Computed values

## PrLuSe3 (Cmcm)
PBE0 results
atomic volume: 26.4 Å³/atom
experiment: volume = 25.67 Å³/atom (193 K, diffraction)

## zinc-blende aluminium arsenide (F$\bar{4}$3m), r²SCAN-relaxed geometry
AFQMC results
remark: in a supercell of 8 atoms, carried to the infinite crystal by the RPA
atomic volume: 22.9 Å³/atom
experiment: volume = 22.67 Å³/atom (diffraction)

## γ-tritin tetranitride
vdW-DF2 results
atomic volume: 14.6 Å³/atom

## Ba2SmInTe5 (Cmc21)
vdW-DF-cx results
atomic volume: 35.5 Å³/atom
experiment: volume = 35.76 Å³/atom (153 K, diffraction)